Crystal, Symmetry, System, measured, Functional, Remark, Result
Al8W, I4/mmm, "under biaxial strain of +2% in the (001) plane, other dimensions fixed", -, r²SCAN, -, electronic DOS in a window of about ±0.2 eV centered on the Fermi energy 0.462 states/eV per atom; elastic strain energy 9.444 meV atom⁻¹; half-trace of the in-plane stress tensor (compression negative) 4.614 GPa
PtS4W, R-3m, at the lattice parameters of PtWSe4, -, LDA, -, electronic DOS in a window of about ±0.2 eV centered on the Fermi energy 0.275 states/eV per atom
chrome carbide, Cmcm, -, -, LDA, -, electronic DOS in a window of about ±0.2 eV centered on the Fermi energy 0.696 states/eV per atom
MnRbTe2, I-4m2, -, -, LDA, -, electronic DOS in a window of about ±0.2 eV centered on the Fermi energy 0.508 states/eV per atom; Fermi velocity averaged over the Fermi surface 3.458 10⁵ m/s; DOS spin polarization near EF 60.03 %; maximum local spin moment 3.438 Bohr magnetons; magnetocrystalline anisotropy energy E_MCA (positive favors an easy axis) 0.413 meV atom⁻¹; MAE density (easy axis if positive) 2.150 MJ/m³
Bi4CdGeIn2, I-42m, -, -, TM, -, electronic DOS in a window of about ±0.2 eV centered on the Fermi energy 0.100 states/eV per atom
Cu3Ta, P63/mmc, -, -, HSE, -, electronic DOS in a window of about ±0.2 eV centered on the Fermi energy 0.616 states/eV per atom
FeGe2MgZr, C2/m, -, -, r²SCAN, -, electronic DOS in a window of about ±0.2 eV centered on the Fermi energy 0.616 states/eV per atom
Ta5W2, R-3m, -, -, HSE12s+SOC, -, electronic DOS in a window of about ±0.2 eV centered on the Fermi energy 0.785 states/eV per atom
kagome iron germanide, -, uniaxial [0001] strain of +1.5%, "unstrained FeGe (P6/mmm): ordered moment = 1.6 μB (single crystal, for Fe, 4.2 K, single-crystal neutron diffraction)", r²SCAN-L, -, electronic DOS in a window of about ±0.2 eV centered on the Fermi energy 0.805 states/eV per atom; DOS spin polarization near EF -1.90 %; maximum local spin moment 1.948 Bohr magnetons
As4CdCuGe2, I-4, under biaxial strain of -2.4% in the (001) plane, -, GGA-PBEsol, "doubtful: the average over energy may be far from the value at the Fermi level itself, and can even change the other way", electronic DOS in a window of about ±0.2 eV centered on the Fermi energy 0.393 states/eV per atom
Ba2Cu6In, P-3m1, at the lattice parameters of Ba2Ag6In, -, GGA-PBEsol, -, electronic DOS in a window of about ±0.2 eV centered on the Fermi energy 0.557 states/eV per atom
AlTaZr, P63/mmc, -, -, r²SCAN, -, electronic DOS in a window of about ±0.2 eV centered on the Fermi energy 0.360 states/eV per atom; shear modulus (VRH average) 76.40 GPa; VRH-averaged elastic modulus E 194.7 GPa; C11 253.6 GPa; C12 115.3 GPa; C13 57.87 GPa
LaNi2Ge, Cmcm, -, -, HSE, -, electronic DOS in a window of about ±0.2 eV centered on the Fermi energy 0.546 states/eV per atom
CuLa2Sn6, Amm2, under biaxial strain of +1% in the (001) plane, -, r²SCAN, -, electronic DOS in a window of about ±0.2 eV centered on the Fermi energy 0.267 states/eV per atom; elastic strain energy 1.930 meV atom⁻¹; half-trace of the in-plane stress tensor (compression negative) 1.207 GPa
Mo2V3, R-3m, -, -, LAK, -, electronic DOS in a window of about ±0.2 eV centered on the Fermi energy 0.830 states/eV per atom
SnGeTe3, P-31m, -1% biaxial strain in the (0001) plane, -, LDA+SOC, -, electronic DOS in a window of about ±0.2 eV centered on the Fermi energy 0.389 states/eV per atom
ScPt2Cd, P4/mmm, on the lattice of ScPt2Zn, -, HSE, -, electronic DOS in a window of about ±0.2 eV centered on the Fermi energy 0.183 states/eV per atom; Fermi velocity averaged over the Fermi surface 10.85 10⁵ m/s
TaNb3AsP3, Cm, at 15 GPa, -, optB88-vdW, -, electronic DOS in a window of about ±0.2 eV centered on the Fermi energy 0.131 states/eV per atom
VCrIr6, P4/mmm, -, -, revTPSS, -, electronic DOS in a window of about ±0.2 eV centered on the Fermi energy 0.698 states/eV per atom; DOS spin polarization near EF 36.67 %; maximum local spin moment 1.903 Bohr magnetons
Co2RhTa, P4/mmm, under biaxial strain of -3% in the (100) plane, -, revTPSS, -, electronic DOS in a window of about ±0.2 eV centered on the Fermi energy 0.791 states/eV per atom; Fermi velocity averaged over the Fermi surface 3.152 10⁵ m/s
Ag3Sn4, R-3m, at the lattice parameters of Ag3Al4, -, GGA-PBEsol, "doubtful: the k-mesh, or the interpolation on it, may be too coarse", electronic DOS in a window of about ±0.2 eV centered on the Fermi energy 0.315 states/eV per atom
AgAs2Bi3Te2, P-4m2, -, -, LDA, -, electronic DOS in a window of about ±0.2 eV centered on the Fermi energy 0.359 states/eV per atom
Ag2CoLa4, C2/m, under 6 GPa pressure, -, vdW-DF3-opt2, -, electronic DOS in a window of about ±0.2 eV centered on the Fermi energy 0.900 states/eV per atom
AgAu8, I4/mmm, -, -, vdW-DF3-opt2, -, electronic DOS in a window of about ±0.2 eV centered on the Fermi energy 0.267 states/eV per atom